Formula	Space group	System	Functional	Remark	Result	experiment
NaO2Tl	I41/amd	(101) face, slab thickness = 8.5 Å	DFT-LDA	-	computed minimum direct energy gap 1.224 eV	-
HfTi2GeO8	Immm	-	BEEF-vdW	-	computed minimum direct energy gap 1.918 eV	-
In2SeTe	P63mc	-	vdW-DF2	doubtful: the k-points may have missed a band edge, or a crossing of bands	computed minimum direct energy gap 0.521 eV	-
Cs2H5N	Cm	-	BLYP+D3(BJ)	doubtful: it relaxed to a cell whose proportions differ from the given one's by over 8%	computed minimum direct energy gap 3.180 eV	-
MgPbS2	R-3m	(11-20) face, slab thickness = 5.8 Å	HSE	-	computed minimum direct energy gap 0.964 eV	-
bismuth selenobromide	P3m1	two-dimensional structure, 4-layer	HSE06+D3	-	computed minimum direct energy gap 1.367 eV; direction-averaged hole mass m_h (harmonic mean) 1.149 m₀	BiSeBr (Pnma): smallest direct gap 1.54 eV (film, room-temperature photoluminescence peak)
Br6Ca2Pb	P-31m	-	MVS	-	computed minimum direct energy gap 4.553 eV	-
CdHg2Zn2Te5	R3m	-	r²SCAN	-	computed minimum direct energy gap 0.462 eV	-